DFT results

formula, space group, system, experiment, theory, volume [Å³ per atom]
Rh2CuGa, "Fm-3m, cubic", -, -, r2SCAN meta-GGA, 13.1
Mg2Ga2S2Se3, P-3m1, -, -, rVV10, 22.9
AgCu2PS4, "Pmn2_1, orthorhombic", +2.4% uniaxial strain along [010], -, PET-MAD-S 1.6+D3(BJ) (machine-learned potential), 18.3
AlB6N4P3, "R3m, rhombohedral", -1.5% biaxial strain in the (0001) plane, -, DFT (PBEsol), 8.8
Ti5Al2, C2/m, at 6 GPa, -, r2SCAN meta-GGA, 15.8
CsRbThPbS4, "P2/m, monoclinic", -, -, r2SCAN meta-GGA, 31.3
Zn5S2Se2Te, I-4m2, -, -, HSE06 hybrid DFT, 22.9
Mg6AgGa, "I4/mmm, tetragonal", -, -, SevenNet-0 (machine-learned potential), 20.9
InGaAl3P5, Imm2, -1% biaxial strain in the (001) plane, -, r2SCAN meta-GGA, 21.2
RbMg4Sb3, "P4/mmm, tetragonal", -, -, WC, 30.7
Se4I4BrCl3, "P1, triclinic", -, -, HSE06+D3(BJ), 34.4
ZnHgO2, "C2/c, monoclinic", -3% biaxial strain in the (001) plane, -, r2SCAN meta-GGA, 13.0
ferroelectric sodium nitrite, -, -, volume = 13.83 Å³/atom (diffraction), r2SCAN meta-GGA, 13.0
Li3Ag, "Cmmm, orthorhombic", -, -, PET-OMAD-S (machine-learned potential), 16.3
Ti2MoPd, "P4/mmm, tetragonal", -, -, EAM (force field), 16.7
ε-Cu3Sn, "Pmmn, orthorhombic", -0.8% biaxial strain in the (001) plane, unstrained Cu3Sn (Pmmn): volume = 14.05 Å³/atom (diffraction), SevenNet-l3i5 (machine-learned potential), 14.4